Simulation summary

formula & symmetry & case & method & remark & average volume per atom [Å³/atom] & experiment \\
\hline
Sn2Si4GeC & Pm & at p = 1.5 GPa & r²SCAN & - & 20.5 & - \\
Si3N & Cmmm & at p = 4.5 GPa & rev-vdW-DF2 & - & 21.7 & - \\
C16H12N8Se2 & P-1 & - & HSE06+D3 & - & 10.8 & - \\
magnesium boronitride & P4/mmm & +1.5% [001] uniaxial strain & PET-OMat-S (machine-learned potential) & - & 11.0 & unstrained Mg3BN3 (P63/mmc): volume 12.46 Å³/atom (diffraction) \\
Al5P3As2 & C2 & - & PBEsol & - & 21.4 & - \\
Sn4PdNiOs2Ta4 & I-4 & -1.5% isotropic strain within the (001) plane & PET-OMat-S+D3(BJ) (machine-learned potential) & - & 19.1 & - \\
PdPtGeSi & Pm & -1% [001] uniaxial strain & PBEsol & - & 15.3 & - \\
CuCo & R-3m & at p = 10 GPa & r²SCAN-L & - & 10.8 & - \\
AgNi4Se8 & F-43m & +0.8% [111] uniaxial strain & PET-OMAD-S (machine-learned potential) & - & 19.6 & - \\
NaKSe & P4/nmm & - & PBEsol & - & 28.3 & NaKSe (Pnma): volume 28.00 Å³/atom (diffraction) \\
Fe7Pd3 & C2/m & ferromagnetic order & PBEsol & - & 12.5 & - \\
strontium metatantalate & P-31m & -1.2% isotropic strain within the (10-10) plane & r²SCAN & - & 14.3 & unstrained SrTa2O6 (Pnma): volume 13.12 Å³/atom (diffraction) \\
TaBiPb2O6 & C2/m & - & PBEsol & - & 14.9 & - \\
CuEuAs & I41md & - & r²SCAN & - & 20.9 & - \\
Co6In2SnSb & P-6m2 & - & PET-OMat-S (machine-learned potential) & - & 15.7 & - \\
Ni5Pd4CoFe & Cm & - & PBEsol & - & 12.1 & - \\
CoFeO4 & Imm2 & - & MACE-MPA-0 (machine-learned potential) & - & 9.9 & - \\
Al8Fe4La & I4/mmm & -0.75% isotropic strain within the (001) plane & r²SCAN+rVV10 & doubtful & 14.9 & - \\
MoGa2SbO8 & Cmmm & - & PBEsol & not the ground state & 10.7 & - \\
Zr2TiRh3 & Immm & - & PBEsol & - & 16.6 & - \\
ZnAg2IrSc4 & R-3m & at p = 4 GPa & HSE06 & - & 18.2 & - \\
BaTi2O5 & Pnma & +0.75% biaxial strain in the (100) plane & rigid-ion Morse (force field) & - & 13.9 & unstrained BaTi2O5 (C2): volume 12.70 Å³/atom (293 K, diffraction) \\
InNi4 & Immm & no spin & r²SCAN & - & 12.3 & - \\
Zr4N3 & R3m & - & LDA & - & 13.2 & - \\